Simulation summary

We ran PET-OMAD-S (machine-learned potential) on WGeSi2O8 (Pm) and found that its lowest optical phonon at the zone centre (negative if imaginary) is 147.0 cm⁻¹.
We ran HSE06@PBE on an atomically thin sheet of Mo₃S₈W (+1.5% uniaxial strain along a shortest lattice vector) and found that its electron affinity is 3.94 eV.
When HfSi₂Zr (Pmmm) is calculated with vdW-DF-cx, the density of states within about 0.2 eV of the Fermi level is 0.435 states/eV per atom and the mean Fermi velocity is 4.491 10⁵ m/s.
When Sn2CdSeTe2 (P3m1) (on the lattice of Sn2GeSeTe2) is calculated with rSCAN, the theoretical band gap is 0.00 eV.
We ran DFT (PBEsol) on S₅Se₃Sn₄ (Cm) (-1.5% biaxial strain in the (100) plane) and found that its lattice constant a is 12.81 Å, its lattice constant b is 7.438 Å, its lattice constant c is 7.264 Å, its density is 5.038 g/cm³, its mean distance to the nearest neighbour is 2.596 Å and its shortest distance from S to its first shell of neighbours is 2.562 Å.
When HfSnO4 (P-4m2) is calculated with PBE0, the theoretical band gap is 4.10 eV.
When an atomically thin sheet of As₄S₃Se₃ (+2% uniaxial strain along a shortest lattice vector) is calculated with PBE0@PBE, the theoretical smallest direct gap is 3.530 eV.
We ran DFT (PBEsol) on In2GaAlP4 (R3m) (at 3 GPa) and found that its lowest optical phonon at the zone centre (negative if imaginary) is 42.79 cm⁻¹.
We ran DFT (PBEsol) on a sheet of Ge4NBr4Cl (remark: doubtful) and found that its electron affinity is 3.63 eV.
When As₃Ga₃InSb (Cm) (+4.5% uniaxial strain along [001], other dimensions held) is calculated with DFT (r2SCAN), the energy relative to the unstrained cell is 17.22 meV/atom and the uniaxial stress, positive in tension is 4.689 GPa.
When tetrataenite (FeNi) (+1% uniaxial strain along [100]) is calculated with DFT-LDA, the volume is 10.4 Å³ per atom. Experiment gives unstrained FeNi (P4/mmm) a volume of 11.49 Å³/atom (diffraction).
We ran PET-OMAD-S (machine-learned potential) on In₆N₅P (P31m) and found that its shear modulus (Hill average) is 45.10 GPa, its Young's modulus (Hill average) is 119.7 GPa, its elastic constant C11 is 179.9 GPa, its elastic constant C12 is 89.08 GPa, its elastic constant C13 is 75.04 GPa and its elastic constant C33 is 200.1 GPa.
When Co₂GeNb (Fm3̄m) (at 8 GPa) is calculated with WC, the net moment is 0.40 μB per atom.
When CaCoNiP2 (I-4m2) is calculated with DFT (PBE), the net moment is 0.15 μB per atom.
We ran DFT (r2SCAN) on RuCo2NiSi8 (C2/m) (-1% biaxial strain in the (100) plane) and found that its lattice constant a is 12.87 Å, its lattice constant b is 3.749 Å, its lattice constant c is 6.572 Å, its density is 5.336 g/cm³, its mean distance to the nearest neighbour is 2.297 Å and its shortest distance from Co to its first shell of neighbours is 2.269 Å.
We ran DFT (r2SCAN) on CrO₄Os (C2/m) and found that its largest spin moment on one atom is 2.670 μB.
We ran DFT (PBE) on sodium metagermanate (Na₂GeO₃) (Cmc2₁) (+2.25% biaxial strain in the (001) plane, other dimensions held) and found that its hole mass (harmonic mean over directions) is 3.468 m_e, its energy relative to the unstrained cell is 5.374 meV/atom and its mean in-plane stress, positive in tension is 2.712 GPa.
We ran DFT-LDA on MoVTe2Se2 (P3m1) (+1% biaxial strain in the (0001) plane) and found that its net moment is 0.12 μB per atom.
We ran EAM (force field) on PtPd (Imma) and found that its volume is 14.7 Å³ per atom.
When dimagnesium plumbide (Mg₂Pb) (Fm3̄m) (at 4 GPa) is calculated with DFT (PBEsol), the density of states within about 0.2 eV of the Fermi level is 0.074 states/eV per atom.
When CoCuAl4 (P4/mmm) (on the lattice of IrCuAl4) is calculated with DFT-LDA, the density of states within about 0.2 eV of the Fermi level is 0.530 states/eV per atom.
We ran PET-OMat-S (machine-learned potential) on AsMnPt (F4̄3m) and found that its volume is 18.1 Å³ per atom.
When spinel cobalt(II,III) sulfide (+2% biaxial strain in the (001) plane, other dimensions held) is calculated with DFT (PBE), the density of states within about 0.4 eV of the Fermi level is 0.718 states/eV per atom, the energy relative to the unstrained cell is 9.755 meV/atom and the mean in-plane stress, positive in tension is 5.434 GPa.
When Br₆K₂PbSn (P4/mmm) (at 0.5 GPa) is calculated with DFT (PBE), the theoretical band gap is 0.93 eV.
When beta-quartz silicon(IV) oxide (+1% uniaxial strain along [0001]) is calculated with DFT (PBEsol), the volume is 13.9 Å³ per atom. Experiment gives unstrained SiO2 (P6222) a volume of 13.23 Å³/atom (diffraction).
We ran CHGNet 0.3.0 (machine-learned potential) on Na5MnSO2 (P4/mmm) and found that its volume is 20.0 Å³ per atom.
When strontium titanium trioxide (SrTiO₃) (Imma) is calculated with RPBE, the mean electron mass is 0.59 electron masses. When SrTiO3 (Pm-3m) is measured, the electron mass is 1.5 mₑ (a cyclotron mass, at a low temperature, by quantum oscillations, on electron-doped single crystals).
When antiperovskite CCo₃Zn is calculated with DFT (PBEsol), the lattice constant a is 3.686 Å, the density is 8.430 g/cm³ and the mean distance to the nearest neighbour is 1.996 Å.
When AgScSe₂ (P2₁2₁2₁) is calculated with DFT-LDA (remark: doubtful: it includes the strain energy of another functional's geometry), the energy of formation is -1.05 eV per atom.
When MoWN2 (P3m1) (+1% biaxial strain in the (10-10) plane, other dimensions held) is calculated with DFT (PBE), the density of states within about 0.4 eV of the Fermi level is 0.478 states/eV per atom, the energy relative to the unstrained cell is 5.604 meV/atom and the mean in-plane stress, positive in tension is 8.642 GPa.
We ran PET-MAD-S 1.6 (machine-learned potential) on rock-salt ZrN (Fm-3m) (-1.2% biaxial strain in the (001) plane) and found that its volume is 11.9 Å³ per atom. Measurements on unstrained ZrN (Fm-3m) find a volume of 11.99 Å³/atom (diffraction).
We ran DFT (PBEsol) on SrHF (F-43m) (-1.5% biaxial strain in the (001) plane) and found that its lowest optical phonon at the zone centre (negative if imaginary) is 231.7 cm⁻¹ and its mean electronic relative permittivity is 2.844.